How well do first-principles methods describe fluorite-type PrH2?

Lattice constant a
- lab: 5.515 Å
- calculated, MS2: 5.515 Å
- calculated, revPBE+D3: 5.493 Å
- calculated, DFT-PBE: 5.556 Å
- calculated, BEEF-vdW: 5.575 Å
- calculated, OFR2: 5.51 Å
- calculated, DFT-PBEsol: 5.495 Å
- calculated, AM05: 5.505 Å
- calculated, DFT (r2SCAN): 5.557 Å
- calculated, DFT (LDA): 5.463 Å
- calculated, r2SCANh: 5.559 Å
- calculated, optB86b-vdW: 5.53 Å
- calculated, hybrid DFT (HSE06): 5.547 Å
- calculated, PBE0: 5.547 Å
- calculated, r2SCAN+D4: 5.537 Å

Formation energy
- lab: -200 kJ/mol, or -0.691 eV/atom (formation enthalpy, single crystal, 298 K)
- calculated, BEEF-vdW: -0.569 eV/atom
- calculated, DFT (LDA): -0.748 eV/atom
- calculated, DFT-PBEsol: -0.671 eV/atom
- calculated, PBE0: -0.727 eV/atom
- calculated, B3LYP: -0.714 eV/atom
- calculated, hybrid DFT (HSE06): -0.713 eV/atom
- calculated, MACE-MPA-0 (a learned potential that was trained on PBE), at its own relaxed structure and not DFT's: -0.606 eV/atom
- calculated, revPBE+D3: -0.639 eV/atom
- calculated, r2SCANh: -0.751 eV/atom
- calculated, revPBE: -0.537 eV/atom
- calculated, RPA, on the r2SCAN structure: -0.55 eV/atom
- calculated, DFT (r2SCAN): -0.724 eV/atom
- calculated, DFT-PBE: -0.608 eV/atom
- calculated, vdW-DF2: -0.668 eV/atom

Volume
- lab: 13.80 Å³/atom (diffraction)
- lab: 13.99 Å³/atom (diffraction)
- calculated, r2SCANh: 14.32 Å³/atom
- calculated, PBE0: 14.22 Å³/atom
- calculated, MACE-MPA-0 (a learned potential that was trained on PBE), at its own relaxed structure and not DFT's: 14.13 Å³/atom
- calculated, DFT-PBEsol: 13.83 Å³/atom
- calculated, hybrid DFT (HSE06): 14.22 Å³/atom
- calculated, MS2: 13.98 Å³/atom
- calculated, vdW-DF3-opt2: 14.06 Å³/atom
- calculated, vdW-DF2: 15.14 Å³/atom
- calculated, DFT (r2SCAN): 14.3 Å³/atom
- calculated, rVV10: 14.51 Å³/atom
- calculated, r2SCAN0: 14.26 Å³/atom
- calculated, vdW-DF-cx: 13.95 Å³/atom
- calculated, DFT-PBE: 14.34 Å³/atom
- calculated, DFT (LDA): 13.59 Å³/atom